Simulation summary

According to PBE+D3(BJ), As incorporated on the S sublattice (As(S)) (site 3 of 4) in Sb4S4BrI3 [Pm, monoclinic] (1 in 8) has an a-axis lattice constant of 8.432 Å, a cell parameter along the b axis of 4.008 Å, a unit-cell parameter c of 10.09 Å, an average of the 3 shortest interatomic distances from the doping site of 2.739 Å and a change in average atomic volume of 0.726 %.
When GaAlO3 (alloy, R-3c) is measured, the band gap is 6.45 eV (film, XPS energy-loss onset). At the MS2 level, GaAlO3 [Cm, monoclinic] shows a calculated max. energy gap near EF of 3.166 eV and a calculated HOMO-LUMO energy gap ΔEHL of 3.166 eV.
According to PBE+D3(BJ), MgSn2O3 [Cmc21, orthorhombic] has an a-axis lattice constant of 3.345 Å, a cell parameter along the b axis of 20.95 Å, a unit-cell parameter c of 5.793 Å, a ρ of 5.067 g/cm3, an average distance from each atom to its closest neighbor of 2.074 Å and a mean layer spacing of 10.48 Å.
According to PBE+D3(BJ), BiSbSeTe2 [R3m] (remark: without LO-TO splitting) has a highest phonon wavenumber at q = 0 (without LO–TO splitting) of 170 cm-1.
Experiment gives CuGaSe2 (I-42d) a band gap of 1.6 eV. At the r2SCAN+D3(BJ) level, chalcopyrite CGSe shows a calculated Eg^dir of 0.643 eV.
At the PBE+D3(BJ) level, an atomically thin sheet of Bi4S3Te3 [C2/m, monoclinic] (2 layers) shows a cleaving energy of 0.36 J/m^2.
At the PET-OMAD-S (machine-learned potential) level, In8P3NAs4 [R3m, rhombohedral] shows a bulk elastic modulus of 61 GPa.
According to GGA-PBE, Hf5NbCN5 [P3m1, trigonal] has an a-axis lattice constant of 3.219 Å and a unit-cell parameter c of 15.71 Å.
At the PBE+D3(BJ) level, ZnBi2Se4 [R-3m] shows a volume per atom of 25.2 Å3/atom.
According to SevenNet-l3i5 (machine-learned potential), the (100) surface of GaAl2 [C2/m] (14.1 Å film) has a surface energy σ of 0.42 J/m^2.
At the GGA-PBEsol level, In incorporated on the Si sublattice (In(Si)) (3-fold site) in Si2CGe [Pmn21, orthorhombic] (6.25% In) shows a density of states N(E) averaged over approximately EF ± 0.4 eV of 0.092 states/eV per atom.
At the GGA-PBE level, the (010) surface of NbSn2 [Fddd] (7.4 Å film) shows a density of states N(E) averaged over approximately EF ± 0.2 eV of 0.707 states/eV per atom.
According to r²SCAN, a neutral O interstitial defect (O(i)) in marcasite iron ditelluride (24-atom cell) has a maximum displacement of a host atom from its unrelaxed position of 0.533 Å.
At the vdW-DF-C09 level, Y2ScAlO6 [R-3, rhombohedral] shows a volume per atom of 11.2 Å3/atom.
At the EAM (force field) level, the (100) facet of CoNiAl2 [P21, monoclinic] (9.1 Å film) shows a surface energy σ of 2.50 J/m^2.
According to r²SCAN, the (0001) surface of MoSnSi [P3212] (9.3 Å film) has a calculated electronic band gap of 0.00 eV.